First-principles data

| crystal | symmetry | system | functional | remark | result | experimental value |
|---|---|---|---|---|---|---|
| Pd$_3$In | Pmm2 | with the lattice vectors of Pd$_3$Ag | HSE06 hybrid DFT | - | theoretical bandgap energy 0.00 eV | - |
| wurtzite ZnS | P63mc | +2.4% uniaxial strain along [11-20] | PET-MAD-S 1.6 (machine-learned potential) | - | V/N 19.8 A^3/atom | unstrained ZnS (P63mc): volume = 19.81 Å³/atom (diffraction) |
| Cs$_3$RbS$_2$ | P$\bar{4}$m2 | - | r2SCAN meta-GGA | - | density 3.453 g cm⁻³; mean nearest-neighbour distance 3.489 Å; lattice parameter a 5.713 Å; unit-cell parameter c 8.078 Å; S-site bond length averaged over the 8 nearest neighbours 3.499 Å | - |
| KNa$_2$VO$_4$ | I$\bar{4}$2m | - | DFT (PBEsol) | - | conduction-band effective mass 2.22 m_e | - |
| Ca$_2$RhSi | Amm2 | - | DFT (PBEsol) | without LO-TO splitting | ω$_{max}$(Γ) 391 cm-1 | - |
| infinite-layer SrCuO$_2$ | - | (001) biaxial strain, ε = -0.8% | PET-OMAD-S (machine-learned potential) | without LO-TO splitting | ω$_{max}$(Γ) 539 cm-1 | unstrained SrCuO2 (Cmcm): highest zone-centre phonon = 580 cm⁻¹ (single crystal, polarized far-infrared reflectivity fit) |
| ScGe$_2$SbS$_5$ | Cm | - | r2SCAN meta-GGA | - | lowest zone-centre optic mode frequency (negative when imaginary) -106.9 cm-1 | - |
| VS2 | P63mc | - | rVV10 | not the ground state; doubtful | electronic DOS in a window of about ±0.2 eV centered on the Fermi energy 0.799 states/eV per atom | - |
| VMoSi4 | C2/m | - | MS-PBEl | - | electronic DOS in a window of about ±0.4 eV centered on the Fermi energy 0.330 states/eV per atom | - |
| Heusler MnCo$_2$Ti | Fm$\bar{3}$m | with the lattice vectors of MnCo$_2$Sn | r2SCAN meta-GGA | doubtful | net magnetization 1.25 μB per atom | - |
| MgHgS$_2$ | Pmmn | - | DFT (PBEsol) | without LO-TO splitting | ω$_{max}$(Γ) 279 cm-1 | - |
| Sc4Au6CuPd | I4mm | - | DFT-LDA | doubtful: it includes the strain energy of another functional's geometry | E$_{form}$ -0.80 eV/atom | - |
| Pd$_5$Ge | C2/m | - | DFT (PBEsol) | - | lattice parameter a 8.956 Å; lattice parameter b 4.219 Å; unit-cell parameter c 5.360 Å; density 11.48 g cm⁻³; mean nearest-neighbour distance 2.525 Å; β angle of the conventional unit cell 120.3 degrees | - |
| CsBr | P63/mmc | started as P63/mmc | WC | - | theoretical direct band gap 3.971 eV | CsBr (Pm-3m): band gap = 7.3 eV |
| ZnHfN2 | I-42d | - | DFT (PBEsol) | - | E$_{form}$ -1.01 eV/atom | - |
| Ti$_3$MoCu$_2$ | P$\bar{3}$m1 | - | DFT-LDA | - | electronic DOS in a window of about ±0.2 eV centered on the Fermi energy 1.113 states/eV per atom | - |
| PN$_2$F$_5$ | Immm | - | HSE06+D3(BJ) | without LO-TO splitting | ω$_{max}$(Γ) 2477 cm-1 | - |
| InAlPb$_2$ | P4/mmm | - | DFT-LDA | - | lowest zone-centre optic mode frequency (negative when imaginary) 39.92 cm-1 | - |
| SrPbTe$_2$ | R$\bar{3}$m | - | DFT-LDA | doubtful: it includes the strain energy of another functional's geometry | E$_{form}$ -1.01 eV/atom | - |
| anti-K2NiF4-type Ca$_4$Bi$_2$O | - | under +3% shear between [100] and [001] | DFT (PBEsol) | without LO-TO splitting | ω$_{max}$(Γ) 313 cm-1 | - |
| PbCd4Se5 | Imm2 | - | r2SCAN meta-GGA | - | lattice parameter a 4.370 Å; lattice parameter b 22.67 Å; unit-cell parameter c 6.207 Å; density 5.679 g cm⁻³; mean nearest-neighbour distance 2.682 Å | - |
| CaZrTiPt$_2$ | I$\bar{4}$m2 | - | DFT (PBEsol) | without LO-TO splitting | ω$_{max}$(Γ) 266 cm-1 | - |
| Sc$_7$In | Fm$\bar{3}$m | - | SOGGA | - | lowest zone-centre optic mode frequency (negative when imaginary) 87.23 cm-1 | - |
| V$_4$NbB$_4$ | I4/m | with the lattice vectors of V$_4$NbC$_4$ | r2SCAN meta-GGA | without LO-TO splitting | ω$_{max}$(Γ) 743 cm-1 | - |